Simulation summary

## Zn4SeS2Te (space group I-4, no. 82), -1% isotropic strain within the (100) plane
PET-MAD-S 1.6 (machine-learned potential) results
V/N: 22.2 A^3/atom

## ordered Mg0.75Hg0.25Te (space group R3m, no. 160)
DFT-r2SCAN results
V/N: 34.2 A^3/atom

## La3FeBi (space group R3m)
PET-OMat-S (machine-learned potential) results
V/N: 29.8 A^3/atom

## ZnSe (space group P3m1, no. 156), +2% isotropic strain within the (0001) plane
DFT-r2SCAN results
V/N: 23.4 A^3/atom
experimental value: unstrained ZnSe (F-43m): volume 22.55 Å³/atom (diffraction)

## TaPd (space group Pmma, no. 51)
rMS-RPBEl results
V/N: 16.0 A^3/atom

## BrF5 (space group Cmc21, no. 36), at a pressure of 4.5 GPa
PBEsol+D3(BJ) results
V/N: 11.9 A^3/atom

## ordered Ca5Mg0.5Cd0.5 (space group I4/mmm, no. 139)
DFT-PBEsol results
V/N: 36.6 A^3/atom

## Ta2V3 (space group Fmmm, no. 69), at a pressure of 8 GPa
DFT-r2SCAN results
V/N: 14.7 A^3/atom

## LaInS2 (space group R-3m, no. 166)
PET-MAD-S 1.6 (machine-learned potential) results
V/N: 33.8 A^3/atom

## MgTiRhAl (space group F-43m, no. 216)
DFT (LDA) results
V/N: 14.5 A^3/atom

## NiAuIn4 (space group P4/mmm, no. 123)
r2SCAN+rVV10 results
V/N: 21.1 A^3/atom

## CuAlSe2 (space group P42/m, no. 84), +0.75% isotropic strain within the (001) plane
SOGGA results
V/N: 24.2 A^3/atom
experimental value: unstrained CuAlSe2 (I-42d): volume 21.54 Å³/atom (diffraction)